{"formula": "NbMo2ReS8", "case": "2D sheet, +2% biaxial strain in its plane", "xc": "hybrid DFT (HSE06)", "theoretical band gap [eV]": 1.3}
{"formula": "SnNCl", "sg": "P3m1, No. 156", "case": "-1% uniaxial strain along [1-100]", "xc": "PBE+D3", "theoretical smallest direct gap [eV]": 0.681}
{"formula": "NaSnN", "sg": "P6_3mc, No. 186", "case": "-2% uniaxial strain along [0001]", "xc": "revPBE", "energy relative to the unstrained cell [meV/atom]": 2.111, "uniaxial stress, positive in tension [GPa]": -1.651}
{"formula": "alpha-Ga", "xc": "DFT (PBE)", "density of states within about 0.2 eV of the Fermi level [states/eV per atom]": 0.203}
{"formula": "Ca2ZnN2", "sg": "I4/mmm", "case": "+1.6% biaxial strain in the (001) plane", "xc": "DFT (PBE)", "volume [Å³/atom]": 17, "experimental value": "unstrained Ca2ZnN2 (I4/mmm): volume = 16.26 Å³/atom (diffraction)"}
{"formula": "Pd4Se3S5", "sg": "R3, No. 146", "xc": "DFT (r2SCAN)", "density of states within about 0.4 eV of the Fermi level [states/eV per atom]": 0.564}
{"formula": "PHF2", "sg": "P212121", "case": "-2% biaxial strain in the (001) plane", "xc": "rev-vdW-DF2", "volume [Å³/atom]": 13}
{"formula": "simple cubic Ge", "sg": "Pm-3m", "xc": "DFT (PBE)", "elastic constant C44 [GPa]": 11.43}
{"formula": "Ta2NbN3", "sg": "P6_3/mmc, No. 194", "xc": "DFT (PBEsol)", "energy of formation [eV/atom]": -1.2}
{"formula": "Co3NiSiPb", "sg": "P3m1, No. 156", "case": "-1% uniaxial strain along [0001]", "xc": "r2SCAN+rVV10", "net moment [μB/atom]": 0.6}
{"formula": "Nb2W2Mo", "sg": "I4/mmm, No. 139", "case": "+4.5% biaxial strain in the (001) plane", "xc": "SCAN", "volume [Å³/atom]": 17}
{"formula": "Mg4GeSiO8", "sg": "P3m1, No. 156", "case": "-1.6% uniaxial strain along [0001]", "xc": "DFT (PBEsol)", "volume [Å³/atom]": 11}
{"formula": "KLiTa2O6", "sg": "R3", "case": "+1.2% biaxial strain in the (0001) plane", "xc": "rev-vdW-DF2", "hole mass (harmonic mean over directions) [m_e]": 1.567}
{"formula": "In3Ga2P2As3", "sg": "R3m", "case": "-0.5% biaxial strain in the (0001) plane", "xc": "DFT (r2SCAN)", "lattice constant a [Å]": 4.113, "lattice constant c [Å]": 51.03, "density [g/cm³]": 5.134, "mean distance to the nearest neighbour [Å]": 2.493, "shortest distance from Ga to its first shell of neighbours [Å]": 2.443, "longest distance from Ga to its first shell of neighbours [Å]": 2.499}
{"formula": "Mg2HgIn2Pb", "sg": "Pm, No. 6", "xc": "DFT (PBEsol)", "shortest distance from In to its first shell of neighbours [Å]": 3.111, "longest distance from In to its first shell of neighbours [Å]": 3.757}
{"formula": "Ga2ScN3", "sg": "P3m1", "xc": "DFT (PBEsol)", "volume [Å³/atom]": 12}
{"formula": "NbMo2S3Se3", "sg": "P3m1, No. 156", "xc": "TPSS", "density of states within about 0.2 eV of the Fermi level [states/eV per atom]": 0.284}
{"formula": "ZrS2", "sg": "Fm-3m, No. 225", "xc": "DFT (PBEsol)", "remark": "doubtful", "density of states within about 0.2 eV of the Fermi level [states/eV per atom]": 0.177}
{"formula": "PbTiO2Se", "sg": "P4/mmm, No. 123", "xc": "DFT-LDA", "energy of formation [eV/atom]": -1.8}
{"formula": "VTaO4", "sg": "I41md", "xc": "BLYP", "density of states within about 0.4 eV of the Fermi level [states/eV per atom]": 0.352, "spin polarisation near the Fermi level [%]": 99.68, "largest spin moment on one atom [μB]": 1.475}
{"formula": "Co4Ni3Cu", "sg": "Pmmm, No. 47", "case": "-3% uniaxial strain along [010]", "xc": "PET-OMat-S (machine-learned potential)", "energy relative to the unstrained cell [meV/atom]": 4.808, "uniaxial stress, positive in tension [GPa]": -4.461}
{"formula": "VSnSSe3", "case": "sheet", "xc": "DFT (PBE)", "net moment [μB/atom]": 0.1}
{"formula": "ScTaFe3Pt3", "sg": "P-4m2", "case": "-1% biaxial strain in the (001) plane", "xc": "PET-OMat-S (machine-learned potential)", "volume [Å³/atom]": 15}
{"formula": "HfO2", "sg": "P42/nmc", "case": "-3% biaxial strain in the (001) plane", "xc": "DFT (PBEsol)", "remark": "without LO-TO splitting", "top optical phonon [cm-1]": 738, "experimental value": "unstrained HfO2 (P21/c): highest zone-centre phonon = 773 cm⁻¹ (Raman scattering)"}